MgTe6O13 (R-3): calculated and measured properties

Formation energy: calculated: r2SCAN -1.278 eV/atom | experiment: -2526 kJ/mol, or -1.309 eV per atom (formation enthalpy, at 298 K, by acid-solution calorimetry)
Volume: calculated: r2SCAN 14.39 Å³/atom | experiment: 14.15 Å³/atom (295 K, diffraction)